YPtMg (P-62m): calculated and measured properties

### Lattice constant c
| source | value | notes |
|---|---|---|
| DFT (r2SCAN) | 4.102 Å | calculated |
| experiment | 4.088 Å | powder X-ray diffraction |
| experiment | 4.076 Å | Guinier powder X-ray diffraction |

### Lattice constant a
| source | value | notes |
|---|---|---|
| DFT (r2SCAN) | 7.33 Å | calculated |
| experiment | 7.306 Å | Guinier powder X-ray diffraction |
| experiment | 7.331 Å | powder X-ray diffraction |